Computed values

SnGaInZnN4 in Pm, No. 6
functional: WC
volume: 13.7 Å³/atom

Mn3VCr3Ru in Pmmm
functional: OFR2
remark: doubtful
volume: 12.3 Å³/atom

K6O2Se in P-31m, No. 162
functional: HSE06
volume: 32.3 Å³/atom

ZnAl3Mn4 in I4/mmm, No. 139
functional: HSE06
remark: doubtful
volume: 15.6 Å³/atom

Rh5Sc6Ge in Immm, No. 71
functional: PET-MAD-S 1.6 (machine-learned potential)
volume: 16.9 Å³/atom

Bi2Te3 in Cm, No. 8
functional: r2SCAN+D3(BJ)
volume: 35.4 Å³/atom
expt.: Bi2Te3 (R-3m): volume 33.95 Å³/atom (diffraction)

Ga3AgTi4 in P4/mmm, No. 123
functional: r²SCAN
volume: 15.8 Å³/atom

Hg3CdSe4 in I-42m, No. 121
functional: LDA
volume: 27.8 Å³/atom

Al2CuSc3 in P4/mmm, No. 123
functional: r2SCAN+SOC
volume: 18.6 Å³/atom

ThCs2Cl6 in Fm-3m, No. 225
functional: MACE-MPA-0 (machine-learned potential)
volume: 38.8 Å³/atom
expt.: ThCs2Cl6 (P-3m1): volume 33.68 Å³/atom (diffraction)

USb in Pm-3m, No. 221
functional: rVV10
volume: 27.0 Å³/atom
expt.: USb (Fm-3m): volume 29.45 Å³/atom (diffraction)

CaZrNbVO8 in I-4m2
functional: PBEsol
volume: 13.1 Å³/atom

SnC5Si2 in I-4, No. 82
functional: r²SCAN
volume: 10.3 Å³/atom

Bi2Si3S9 in P63/m, No. 176
functional: r²SCAN
volume: 26.7 Å³/atom

CoAl6 in Fmmm
functional: PBEsol
volume: 14.8 Å³/atom

PdPtFeV in I-4m2, No. 119
functional: PBEsol
remark: doubtful
volume: 13.4 Å³/atom